DFT results

Q: What does DFT-r2SCAN give for trigonal Ti2TaC2As2 (space group P-3m1, no. 164)?
A: The V/N is 13.7 Å^3/atom.

Q: What does DFT-r2SCAN give for rhombohedral yttrium hafnium phosphide Y6Hf7P14 (space group R-3, no. 148)?
A: The V/N is 20.6 Å^3/atom.

Task: estimate the r2SCAN+rVV10 result for monoclinic CaGeAs (space group P2_1/m, no. 11).
Answer: V/N 24.3 Å^3/atom

Q: What does r2SCAN+U give for CuAl2O4 (space group Imma)?
A: The V/N is 9.4 Å^3/atom.
In the lab, CuAl2O4 (Fd-3m) shows a volume of 9.33 Å³/atom (diffraction).

Q: What does DFT-PBEsol give for tetragonal hafnium antimonide Hf2Sb (space group P4/nmm, no. 129)?
A: The V/N is 21.3 Å^3/atom.

Task: estimate the r2SCAN+rVV10 result for RaZrS3 (space group Pnma).
Answer: V/N 25.6 Å^3/atom

Q: What does r2SCAN+U give for orthorhombic molybdenum oxide Mo2O5 (space group Pmmn, no. 59)?
A: The V/N is 13.8 Å^3/atom.

Q: What does DFT-r2SCAN give for rhombohedral La12GaSn2VO24 (space group R-3, no. 148)?
A: The V/N is 16.9 Å^3/atom.

Task: estimate the DFT-r2SCAN result for monoclinic strontium titanium oxide SrTi3O7 (space group C2/c, no. 15).
Answer: V/N 11.8 Å^3/atom

Q: What does DFT-r2SCAN give for trigonal BaScHf3Ta2Sb3S18 (space group P321, no. 150)?
A: The V/N is 29.7 Å^3/atom.

Q: What does DFT-r2SCAN give for Zn2Ga2S5 (space group P1)?
A: The V/N is 20.8 Å^3/atom.

Task: estimate the r2SCAN+U+rVV10 result for orthorhombic copper technetium oxide CuTcO4 (space group Pbcn, no. 60).
Answer: V/N 11.2 Å^3/atom

Task: estimate the r2SCAN+rVV10 result for monoclinic Li3As4O12 (space group C2/m, no. 12).
Answer: V/N 9.7 Å^3/atom

Q: What does DFT-HSE06 give for orthorhombic SiN (space group Cmc2_1, no. 36)?
A: The V/N is 12.6 Å^3/atom.

Q: What does DFT-r2SCAN give for triclinic tantalum tungsten carbide Ta5W4C10 (space group P-1, no. 2)?
A: The V/N is 11.2 Å^3/atom.

Q: What does DFT-r2SCAN give for rhombohedral Mn2Co2NiRhSn2 (space group R3m, no. 160)?
A: The V/N is 14.1 Å^3/atom.

Task: estimate the DFT-r2SCAN result for trigonal potassium zirconium sulfide KZr2S3 (space group P-3m1, no. 164).
Answer: V/N 21.1 Å^3/atom

Q: What does DFT-r2SCAN give for orthorhombic TlInTaWO6 (space group Imma, no. 74)?
A: The V/N is 14.8 Å^3/atom.

Q: What does DFT-r2SCAN give for rhombohedral lanthanum molybdenum oxide La6MoO12 (space group R-3, no. 148)?
A: The V/N is 16.0 Å^3/atom.

Q: What does r2SCAN+rVV10 give for orthorhombic MgAl2Te3Se (space group Aem2, no. 39)?
A: The V/N is 30.3 Å^3/atom.

Task: estimate the DFT-r2SCAN result for Y5IrSn3 (space group Pnma).
Answer: V/N 26.7 Å^3/atom

Q: What does r2SCANh give for Ca7AgZn8O16 (space group Pm)?
A: The V/N is 11.9 Å^3/atom.

Q: What does DFT-r2SCAN give for Ba3Sr3Mn4Cr2O18 (space group P321)?
A: The V/N is 13.2 Å^3/atom.

Q: What does DFT-r2SCAN give for orthorhombic SrAl2SiC (space group Cmcm, no. 63)?
A: The V/N is 18.1 Å^3/atom.

Q: What does r2SCAN+rVV10 give for MgHg2ZnSe4 (space group I-42m)?
A: The V/N is 26.5 Å^3/atom.

Task: estimate the DFT-r2SCAN result for Mn7Ge2Si (space group I4/mmm).
Answer: V/N 13.6 Å^3/atom

Q: What does r2SCAN+rVV10 give for tetragonal barium cadmium telluride BaCdTe2 (space group I4/mcm, no. 140)?
A: The V/N is 33.1 Å^3/atom.

Task: estimate the DFT-r2SCAN result for monoclinic Be6PbGe5P12 (space group C2, no. 5).
Answer: V/N 18.0 Å^3/atom

Q: What does DFT-r2SCAN give for orthorhombic Ba2Si5N8 (space group Pmn2_1, no. 31)?
A: The V/N is 12.6 Å^3/atom.

Q: What does r2SCAN+D4 give for Sc2S3 (space group C2/m)?
A: The V/N is 21.2 Å^3/atom.

Task: estimate the DFT-r2SCAN result for Ba2Zr7O16 (space group R-3).
Answer: V/N 13.2 Å^3/atom

Q: What does DFT-r2SCAN give for rhombohedral nickel gallium silicide Ni4Ga3Si (space group R3, no. 146)?
A: The V/N is 11.9 Å^3/atom.